Calculated properties

Formula & Symmetry & System & Functional & Remark & Result & lab value \\
\hline
Ta3W2N5 & P-6m2, hexagonal & V_N^0 center (site 3 of 3), 40-atom cell & r2SCAN & - & average outward relaxation of the first-neighbor shell around the defect -0.003 Å; largest atomic shift in the host crystal 0.046 Å & - \\
Zr3WN6 & Cmc21 & neutral W interstitial, 40-atom cell & HSE06 & - & computed widest band gap in the vicinity of the Fermi level 0.523 eV; computed E_LUMO − E_HOMO 0.118 eV & - \\
RbLiPdF6(11-20) slab & P312, trigonal & 10.5 Å film & r²SCAN+D3(BJ)-ATM & - & γ_surf 0.97 J m-2 & - \\
CuSO4 & P2_1/m, monoclinic & - & r²SCAN+D3(BJ) & not the ground state & volume per atom 12.4 Å3/atom & CuSO4 (Pnma): volume = 11.30 Å³/atom (diffraction) \\
Ti5In6 & C2/m, monoclinic & vanadium incorporated on the Ti sublattice (site 2 of 3), 1 in 15 & HSE06 & - & density of states within about 0.4 eV of the Fermi energy 0.370 states/eV per atom; spin polarisation in the vicinity of the Fermi level -3.79 %; largest on-site spin moment 2.759 μ_B & - \\
BiSbSeTe2 & R-3m & - & r²SCAN+D4 & - & formation energy from the elements -0.27 eV per atom & - \\
Hf2Mo3Si4 & P21/c & (100) surface, 12.5 Å film & HISS & - & density of states within about 0.2 eV of the Fermi energy 0.368 states/eV per atom & - \\
SrPdO3 & Cmcm & - & LDA & - & computed energy gap 0.37 eV & - \\
Ag2InSe2S & Cc, monoclinic & - & r2SCAN & - & minimum interatomic distance 2.462 Å & - \\
MgNiO3 & R-3, rhombohedral & - & r2SCAN & - & bulk modulus B_0 190 GPa & - \\
Hf5TiN5(100) slab & C2/m, monoclinic & 14.1 Å film & PBEsol & - & WF 3.36 eV & - \\
Ti12InSn3 & Pmmm & neutral Ti vacancy (site 3 of 5), 32-atom cell & r²SCAN+SOC & - & density of states within about 0.4 eV of the Fermi energy 1.378 states/eV per atom & - \\
Na2Fe2OSe2 & I4/mmm, tetragonal & - & PBEsol+DMFT & - & maximum long-time d-shell magnetic moment in the paramagnetic phase 3.506 μ_B; maximum equal-time d-shell moment 3.564 μ_B & - \\
Ni3Sn2 & R-3m, rhombohedral & - & PBEsol & - & formation energy from the elements -0.28 eV per atom & Ni3Sn2 (phase not stated): formation enthalpy = -155 kJ/mol (293 K) \\
MoI3 & Pmmn, orthorhombic & Mo_I^0 center (site 2 of 4), 32-atom cell & r²SCAN+rVV10 & - & total magnetic moment per cell 1 μ_B; largest on-site spin moment 2.219 μ_B & - \\
PdCu4Au2 & P-4m2, tetragonal & - & optPBE-vdW & - & computed energy gap 0.00 eV & - \\
BeZnHg3Te5 & P1, triclinic & - & r2SCAN & - & hole effective mass m_h* harmonically averaged over directions 0.149 m_0; BeZn4Te5–BeHg4Te5 mixing energy (I-4 endmembers as reference) 3.204 meV/atom & - \\
W3Mo3Cr2N8 & P3m1, trigonal & C_N center (site 8 of 8), 12.5% C & PBEsol & - & density of states within about 0.4 eV of the Fermi energy 0.461 states/eV per atom & - \\
HgZn4S3Te2 & Cm, monoclinic & V_S^0 center (site 2 of 3), 30-atom cell & TASK & - & computed widest band gap in the vicinity of the Fermi level 1.752 eV; computed E_LUMO − E_HOMO 1.752 eV & - \\
Ti4CO5 & P-1, triclinic & V_O^0 center (site 1 of 3), 30-atom cell & PBEsol & - & density of states within about 0.4 eV of the Fermi energy 0.380 states/eV per atom & - \\
Nb5Te4 & I4/m, tetragonal & Ge_Nb center (12-fold site), 1 in 15 & HSE06 & doubtful: the cells may differ in a second way, such as a distortion that only some of them made, so their differences needn't come from the stated change & density of states within about 0.4 eV of the Fermi energy 0.196 states/eV per atom & - \\
CaAlB3O7 & Cmme & neutral B vacancy (site 1 of 2), 48-atom cell & r²SCAN+D3(BJ) & - & total magnetic moment per cell 3 μ_B; largest on-site spin moment 0.510 μ_B & - \\
Ti2VGe2 & P4/mbm, tetragonal & Ti_Ge^0 center, 30-atom cell & WC & - & density of states within about 0.4 eV of the Fermi energy 0.758 states/eV per atom & - \\
Pt5InBi & P4/mmm, tetragonal & Pt_Bi^0 center, 28-atom cell & PBEsol & - & density of states within about 0.4 eV of the Fermi energy 0.607 states/eV per atom & - \\